Computed values

ScVC2 [R-3m] | DFT-r2SCAN | shear modulus 165 GPa | modulus of elasticity in tension 401 GPa
CaAg2Te2 [P-3m1] | r²SCAN+rVV10 | shear modulus 16 GPa | modulus of elasticity in tension 44 GPa
GdHg2 [P6/mmm] | DFT-r2SCAN | shear modulus 30 GPa | modulus of elasticity in tension 78 GPa
BaReN3 [C2/c] | DFT-r2SCAN | shear modulus 24 GPa | modulus of elasticity in tension 63 GPa
Ag3 Cd2 Rb1 [Cmcm] | DFT-r2SCAN | shear modulus 16 GPa | modulus of elasticity in tension 42 GPa
Cu2 Lu2 Sn1 [P4/mbm] | DFT-r2SCAN | shear modulus 44 GPa | modulus of elasticity in tension 114 GPa
orthorhombic molybdenum digermanide | DFT-PBEsol | shear modulus 123 GPa | modulus of elasticity in tension 299 GPa
CaAcIn [P63/mmc] | DFT-r2SCAN | shear modulus 21 GPa | modulus of elasticity in tension 53 GPa
orthorhombic perovskite calcium titanate | DFT-r2SCAN | shear modulus 113 GPa | modulus of elasticity in tension 283 GPa; vs experimental value: shear modulus = 106 GPa (ultrasonic interferometry)
magnesium arsenate (Mg<sub>3</sub>(AsO<sub>4</sub>)<sub>2</sub>) [Cmce] | r²SCAN+U | shear modulus 79 GPa | modulus of elasticity in tension 196 GPa
Bi2 Ge3 Se6 [R3m] | r²SCAN+rVV10 | shear modulus 19 GPa | modulus of elasticity in tension 47 GPa
Al1 Ca4 Cu3 [Pmm2] | DFT-r2SCAN | shear modulus 16 GPa | modulus of elasticity in tension 43 GPa
Y2Ir6B [Fm-3m] | DFT-r2SCAN | shear modulus 123 GPa | modulus of elasticity in tension 314 GPa
ordered CdSe<sub>0.2</sub>S<sub>0.8</sub> [R3m] | r²SCAN+rVV10 | shear modulus 16 GPa | modulus of elasticity in tension 43 GPa
CsCl-type MgRh [Pm-3m] | DFT-r2SCAN | shear modulus 66 GPa | modulus of elasticity in tension 170 GPa
ordered W<sub>0.875</sub>Mo<sub>0.125</sub> [Im-3m] | DFT-r2SCAN | shear modulus 156 GPa | modulus of elasticity in tension 401 GPa